HSE06+BSE run on cadmium hexafluorozirconate in Fm-3m, P = 16 GPa finished: binding energy of the lowest direct exciton = 2.257 eV, energy of the lowest bright exciton = 6.373 eV, refractive index at 589 nm with excitons = 1.514
HSE06+BSE run on wolframite-type magnesium tungstate, +1.6% equibiaxial strain in (001), other strain components zero finished: binding energy of the lowest direct exciton = 1.044 eV, energy of the lowest bright exciton = 3.975 eV, refractive index at 589 nm with excitons = 2.196; vs experiment: unstrained MgWO4 (P2/c): refractive index 2.0478 (at 633 nm, middle principal value, prism coupler)
HSE06+BSE run on Mg5ZnO6 in P-3m1, +2.25% (0001) biaxial strain finished: binding energy of the lowest direct exciton = 0.641 eV, refractive index at 589 nm with excitons = 1.912
HSE06+BSE run on AgRb2VO4 in I-42m, P = 2.5 GPa finished: binding energy of the lowest direct exciton = 1.908 eV, energy of the lowest bright exciton = 2.384 eV